{"compound": "CdCoS2", "space_group": "R3m", "method": "DFT (r2SCAN)", "net magnetic moment [μB per atom]": 0.00}
{"compound": "Mn7Se8", "space_group": "C2/m", "method": "DFT (r2SCAN)", "remark": "the magnetic order is undecided", "net magnetic moment [μB per atom]": 0.23}
{"compound": "NbCo7P24", "space_group": "R-3", "method": "DFT (r2SCAN)", "net magnetic moment [μB per atom]": 0.00}
{"compound": "RuIrO5", "space_group": "Pmn2_1", "method": "r²SCAN+rVV10", "net magnetic moment [μB per atom]": 0.00}
{"compound": "CrB-type NbB", "space_group": "Cmcm", "method": "DFT (r2SCAN)", "net magnetic moment [μB per atom]": 0.00}
{"compound": "MoNi4P", "space_group": "P4/nmm", "method": "DFT (r2SCAN)", "remark": "the magnetic order is undecided", "net magnetic moment [μB per atom]": 0.19}
{"compound": "Ra2BiAlO6", "space_group": "Fm-3m", "method": "DFT (r2SCAN)", "net magnetic moment [μB per atom]": 0.00}
{"compound": "Ti2Te3", "space_group": "Pbcn", "method": "r²SCAN+rVV10", "net magnetic moment [μB per atom]": 0.40}
{"compound": "Ge5OSe4", "space_group": "P2_1/m", "method": "r²SCAN+rVV10", "net magnetic moment [μB per atom]": 0.00}
{"compound": "AgRuS3", "space_group": "R-3c", "method": "r²SCAN+rVV10", "net magnetic moment [μB per atom]": 0.00}
{"compound": "Mn3GeTe", "space_group": "P4/nmm", "method": "r²SCAN+rVV10", "net magnetic moment [μB per atom]": 0.00}
{"compound": "Cs2BaBr4", "space_group": "I-42d", "method": "DFT (r2SCAN)", "net magnetic moment [μB per atom]": 0.00}
{"compound": "Li8Tl4Bi3Sb", "space_group": "P-3m1", "method": "r²SCAN+rVV10", "net magnetic moment [μB per atom]": 0.00}
{"compound": "Fe2Ga2Ge3", "space_group": "Pnma", "method": "DFT (r2SCAN)", "net magnetic moment [μB per atom]": 0.00}
{"compound": "Fe6Pd", "space_group": "P4/nmm", "method": "DFT (r2SCAN)", "net magnetic moment [μB per atom]": 2.42}
{"compound": "HfZn3", "space_group": "P6_3/mmc", "method": "DFT (r2SCAN)", "net magnetic moment [μB per atom]": 0.00}
{"compound": "iron palladium (FePd)", "space_group": "I4_1/amd", "method": "DFT (r2SCAN)", "net magnetic moment [μB per atom]": 1.76, "measured": "Fe0.5Pd0.5 (alloy, Fm-3m): saturation moment per atom = 1.604 μB"}
{"compound": "Ge2ON2", "space_group": "C2/m", "method": "DFT (r2SCAN)", "net magnetic moment [μB per atom]": 0.00}
{"compound": "Zn3HfPN5", "space_group": "Cm", "method": "r²SCAN+rVV10", "net magnetic moment [μB per atom]": 0.00}
{"compound": "Cu2RuO6", "space_group": "P1", "method": "DFT (r2SCAN)", "net magnetic moment [μB per atom]": 0.00}
{"compound": "Ni6Ir", "space_group": "P6_3/m", "method": "DFT (r2SCAN)", "net magnetic moment [μB per atom]": 0.78}
{"compound": "As2TeSeS", "space_group": "P2_1/c", "method": "r²SCAN+rVV10", "net magnetic moment [μB per atom]": 0.00}
{"compound": "AuSnF3", "space_group": "P-1", "method": "r²SCAN+rVV10", "net magnetic moment [μB per atom]": 0.00}
{"compound": "V2CoH6", "space_group": "Immm", "method": "DFT (r2SCAN)", "net magnetic moment [μB per atom]": 0.00}